Calculated properties

[DFT (LDA)] KMgP in P4/nmm, Sr substituting for K, 1 in 8 (remark: doubtful: it includes the strain energy of another functional's geometry): substitution energy = 0.4 eV
[DFT (LDA)] In₂GaSb₃ in P3m1, No. 156, neutral Sb(In) center (site 1 of 2), +2% equibiaxial strain in (0001) ∥ cubic {111}, supercell size: 24 atoms, pure elemental reservoirs (remark: doubtful: it includes the strain energy of another functional's geometry): defect formation energy = 1.3 eV
[DFT (PBEsol)] PbB2GeO6 in #148, B-site Zn, 1 in 8: substitution energy = 5.1 eV
[DFT (PBEsol)] Se in P3121, Bi substituting for Se, under -2.25% of biaxial strain in the (0001) plane, 1 in 27: lattice constant a = 3.974 Å, lattice constant c = 5.204 Å, mean distance from the doped site to its 2 nearest neighbours = 2.745 Å, change in volume per atom = 0.621 %
[DFT (PBEsol)] Al₆P₅N in P31m, No. 157, neutral Nᵢ center, simulation box of 36 atoms: calculated gap between filled and empty levels = 0.231 eV
[BLYP] Hf2ZrTiN4 in C2/m, neutral Ti-on-Zr antisite, 32-atom cell: density of states within about 0.4 eV of the Fermi level = 0.399 states/eV per atom
[DFT (PBEsol)] Mg2AlN2I in I-4m2, neutral Mg-on-Al antisite, 30-atom cell, from the pure elements: defect formation energy = 0.9 eV
[WC] (111) face-centered cubic barium metal surface, film 7.1 angstroms in thickness (remark: doubtful: it includes the strain energy of another functional's geometry): surface energy = 0.3 J/m²
[DFT (PBE)] WReO₆ in Cmmm, No. 65, neutral Vac(O) center (site 2 of 6), simulation box of 24 atoms: density of states within about 0.4 eV of the Fermi level = 0.322 states/eV per atom
[rev-vdW-DF2] FePS₃ (iron phosphorus trisulfide) in C2/m, No. 12: lattice constant a = 5.831 Å, lattice constant b = 10.15 Å, lattice constant c = 6.566 Å, density = 3.271 g/cm³, mean distance to the nearest neighbour = 2.130 Å, β of the conventional cell = 107.1 ° [observed: a = 5.947, b = 10.3, c = 6.722 Å (monoclinic C2/m layered, diffraction, on the paper's own axes), density = 3.1 g/cm³ (X-ray density, X-ray diffraction)]
[r²SCAN+rVV10] MoAlB MAB phase, neutral Vac(Mo) center, simulation box of 30 atoms: density of states within about 0.4 eV of the Fermi level = 0.272 states/eV per atom
[HSE06+D3(BJ)-ATM] GaAlO₃ in Cm, No. 8, Ti(Ga) center (4-fold site), on 1 of 6 sublattice sites: calculated widest gap near the Fermi level = 3.092 eV, calculated gap between filled and empty levels = 2.058 eV, net spin moment of the cell = 1 μB, largest spin moment on one atom = 0.630 μB [observed: GaAlO3 (alloy, R-3c): band gap = 6.45 eV (film, XPS energy-loss onset)]
[DFT (PBEsol)] MgGeAs₂ (magnesium germanium arsenide) in Pna2₁, No. 33: energy of formation = -0.2 eV per atom
[DFT (LDA)] (010) InGa₂Al₂As₅ surface in Cm, No. 8, film 6.2 angstroms in thickness: surface energy = 0.9 J/m²
[r²SCAN+D3(BJ)-ATM] SrCl2 in Pnnm, (100) surface, 6.6 Å film: electron affinity = 1.9 eV
[DFT (PBEsol)] ordered Hf₀.₅Zr₀.₅N in P4/nmm, No. 129, neutral Vac(Hf) center, simulation box of 32 atoms: mean outward shift of the defect site's first shell of neighbours = 0.078 Å, largest shift of a host atom = 0.083 Å
[DFT (r2SCAN)] BSbO₄ in I4̄, No. 82: volume = 13 Å³ per atom
[r²SCAN+D3(BJ)] ordered SnS₁.₇₅Se₀.₂₅ in Pm, No. 6, neutral Snᵢ center, simulation box of 24 atoms: largest shift of a host atom = 1.177 Å
[PBE0@PBE] (010) monoclinic zirconium oxide surface in P2₁/c, No. 14, film 10.4 angstroms in thickness: calculated band gap = 4.1 eV [observed: bulk ZrO2 (monoclinic, P21/c): band gap = 5.83 eV (direct)]
[DFT (PBEsol)] ZrTiNb₂B₈ in Cmmm, No. 65: energy of formation = -0.9 eV per atom
[PBE+D3(BJ)] ordered WS₁.₇₅Se₀.₂₅ in P3m1, No. 156, P(Se) center, on 1 of 4 sublattice sites: lattice constant a = 3.172 Å, lattice constant c = 24.21 Å, mean distance from the doped site to its 3 nearest neighbours = 2.411 Å, change in volume per atom = -0.774 %
[DFT (PBE)] In2GeSiO7 in Cm: mean electron mass = 0.29 electron masses
[DFT (PBE)] ordered Hf₀.₅Zr₀.₅C in P4/mmm, No. 123, O(C) center (next to 2 Hf and 4 Zr), 6.25% O doping: density of states within about 0.4 eV of the Fermi level = 0.176 states/eV per atom
[DFT (PBE)] SrPdZnSi₂ in I4̄m2, No. 119, Au(Zn) center, on 1 of 5 sublattice sites: density of states within about 0.4 eV of the Fermi level = 0.345 states/eV per atom
[MS2] LiCoAs in P4/nmm, No. 129, neutral As(Co) center, simulation box of 24 atoms: density of states within about 0.4 eV of the Fermi level = 0.476 states/eV per atom
[PBE+D3(BJ)] (101) Na₂Zn surface in I4/mcm, No. 140, film 4.5 angstroms in thickness: calculated band gap = 0.0 eV
[DFT (PBE)] 3C-gallium(III) phosphide: bulk modulus = 78 GPa [observed: bulk modulus = 91.43 GPa]
[vdW-DF-cx] WVS₄ in P6̄m2, No. 187, Fe(W) center, on 1 of 4 sublattice sites (remark: doubtful: it includes the strain energy of another functional's geometry): substitution energy = 2.5 eV
[PBE+D3(BJ)] Ga₆As₂PSb₃ in P31m, No. 157 (remark: doubtful: it includes the strain energy of another functional's geometry): energy of formation = -0.2 eV per atom
[MACE-MPA-0 (machine-learned potential)] (112̄0) MgCdSSe surface in P3m1, No. 156, film 10.4 angstroms in thickness: surface energy = 0.3 J/m²
[PET-OMat-S (machine-learned potential)] Zr₄H₇O in P4̄3m, No. 215, Nb(Zr) center, on 1 of 8 sublattice sites: substitution energy = 1.5 eV
[HSE06@PBE] (110) zinc-blende cadmium(II) sulfide surface, film 18.6 angstroms in thickness: ionization potential = 6.6 eV [observed: CdS (phase not stated): ionisation energy = 6.7 eV (single crystal, (110) face, 1x1 surface)]